Calculated properties

Experimentally, undoped Ta2O5 (Amm2) has a band gap of 4.0 eV (powder, diffuse reflectance).
Task: estimate the r2SCAN+D3(BJ) result for Re replacing Ta (Re_Ta) in orthorhombic Ta2O5 in Cmmm, #65 (1 in every 8 substituted).
Answer: calculated widest gap near the Fermi level 1.128 eV and calculated gap between filled and empty levels 0.000 eV

Q: What does DD-r2SCANH give for AgCu2PS4 in Pmn21?
A: The calculated widest gap near the Fermi level is 2.466 eV and the calculated gap between filled and empty levels is 2.466 eV.

Q: What does HISS give for Mg replacing Al (Mg_Al) in orthorhombic YAlGeO5 in Pbam, #55 (1 in every 4 substituted)?
A: The calculated widest gap near the Fermi level is 4.093 eV, the calculated gap between filled and empty levels is 2.834 eV, the net spin moment of the cell is 1 μB and the largest spin moment on one atom is 0.455 μB.

Task: estimate the DFT (LDA) result for orthorhombic CsLiCu2Br4 in I222, #23.
Answer: calculated widest gap near the Fermi level 2.115 eV and calculated gap between filled and empty levels 2.115 eV

As measured, undoped In2S3 (β, I41/amd) has a band gap of 2.0 eV (direct).
Task: estimate the DFT-PBEsol result for Se replacing In (Se_In) in corundum-type In2S3 (6.25% Se-doped).
Answer: calculated widest gap near the Fermi level 0.908 eV and calculated gap between filled and empty levels 0.000 eV

Q: What does DFT-HSE06 give for Tl substituting for In (site 2 of 2) in Rb4In2S5 in P-1 (1 in 8)?
A: The calculated widest gap near the Fermi level is 2.916 eV and the calculated gap between filled and empty levels is 2.916 eV.

Task: estimate the evGW0@r2SCAN result for AuCl in I41/amd.
Answer: calculated widest gap near the Fermi level 3.659 eV and calculated gap between filled and empty levels 3.659 eV

In experiments on undoped Ag2CO3 (monoclinic, P21/m), the band gap is 2.5 eV.
Q: What does DFT-r2SCAN give for B replacing C (B_C) (site 1 of 3) in hexagonal Ag2CO3 in P-6, #174 (1 in every 6 substituted) (remark: doubtful: the moment doesn't fit the electron count, so bands are partly filled on this k-mesh)?
A: The calculated widest gap near the Fermi level is 0.742 eV and the calculated gap between filled and empty levels is 0.000 eV.

Q: What does DD-PBE0 give for Ti replacing Al (Ti_Al) (site 2 of 2) in rhombohedral GaAl6P7 in R3, #146 (1 in every 12 substituted) (remark: doubtful)?
A: The calculated widest gap near the Fermi level is 1.142 eV.

In the lab, Si (P63/mmc) shows an optical gap of 1.2 eV (4H, single crystal).
Q: What does M06-SX give for hexagonal diamond Si in P63/mmc?
A: The calculated widest gap near the Fermi level is 0.764 eV and the calculated gap between filled and empty levels is 0.764 eV.

Q: What does DFT-HSE06 give for the neutral O vacancy (V_O) (next to 2 Fe) in trigonal Ba3MgFe2O9 in P-3m1, #164 (30-site supercell)?
A: The calculated widest gap near the Fermi level is 1.116 eV, the calculated gap between filled and empty levels is 1.116 eV, the net spin moment of the cell is 0.000 μB and the largest spin moment on one atom is 3.344 μB.

Q: What does DFT-HSE06 give for B replacing C (B_C) in cubic LiCoC4O4 in P-43m, #215 (12.5% B-doped)?
A: The calculated widest gap near the Fermi level is 2.354 eV, the calculated gap between filled and empty levels is 2.265 eV, the net spin moment of the cell is 1 μB and the largest spin moment on one atom is 0.585 μB.